SnTi3 in I4/mmm
functional: r2SCAN
calculated VBM–CBM gap: 0.00 eV

CuGaSeS in I212121
functional: LDA
calculated VBM–CBM gap: 0.49 eV
experiment: CuGaSeS (I-42d): band gap 2.08 eV (experimental value quoted from Samanta)

GaMnSi in I4/mmm
functional: LDA
calculated VBM–CBM gap: 0.00 eV

vanadium nitride (VN) in P-62m, lattice fixed to that of TiN
functional: LDA
calculated VBM–CBM gap: 0.00 eV
experiment: unstrained VN (NaCl type, Fm-3m): band gap 0 eV (a metal, no gap)

AlInCu2Ni2Ti2 in P-4m2
functional: r2SCAN
calculated VBM–CBM gap: 0.00 eV

Li2RbCs3P2 in Pm, +3% strain along the [100] axis, no transverse cell relaxation
functional: PBEsol
calculated VBM–CBM gap: 0.95 eV

Ta8In in I4/mmm, on the lattice of Ta8Al
functional: PBEsol
calculated VBM–CBM gap: 0.00 eV

Hg3BeSeTe3 in Pmm2
functional: mBJ
calculated VBM–CBM gap: 0.58 eV